Simulation summary

| compound | space group | method | volume per atom [A^3/atom] | experiment |
|---|---|---|---|---|
| Rb2PdPtO4 | Amm2 | DFT (PBEsol) | 21.4 | - |
| Ga5As4Sb | I-4m2 | hybrid DFT (HSE06) | 24.1 | - |
| Ba3Pb5 | Cmcm | DFT (r2SCAN) | 37.4 | volume = 35.91 Å³/atom (diffraction) |
| Ba2Zn3TlSn4 | P-4m2 | DFT (PBEsol) | 26.3 | - |
| Cu3Zn | #194 | DFT (PBEsol) | 11.8 | - |
| MgNb2Rh3 | #123 | PET-MAD-S 1.6 (machine-learned potential) | 15.4 | - |
| Sr4NiPd3Se8 | #12 | DFT (PBEsol) | 24.8 | - |
| rock-salt SrTe | Fm-3m | rev-vdW-DF2 | 37.4 | - |